HfGe (space group Pnma) by r²SCAN → average volume per atom 18.1 Å³/atom
ZrCl2 (zirconium dichloride) (space group P6_3/mmc) by r²SCAN+rVV10 → average volume per atom 21.4 Å³/atom; vs experiment: ZrCl2 (R3m): volume 21.33 Å³/atom (diffraction)
CoFeNi2 (space group Cmcm) by r²SCAN → average volume per atom 10.8 Å³/atom
BOs3 (space group R-3c) by r²SCAN → average volume per atom 12.6 Å³/atom
ordered Cs2Te1.5S1.5 (space group P2_1) by r²SCAN+rVV10 → average volume per atom 37.9 Å³/atom
orthorhombic La-123 by r²SCAN → average volume per atom 13.8 Å³/atom
Ag2CdGeO4 (space group Pmn21) by HSE06+D3 → average volume per atom 14.7 Å³/atom
ordered Ba0.5Ca0.5ZnO2 (space group Cm) by r²SCAN → average volume per atom 13.9 Å³/atom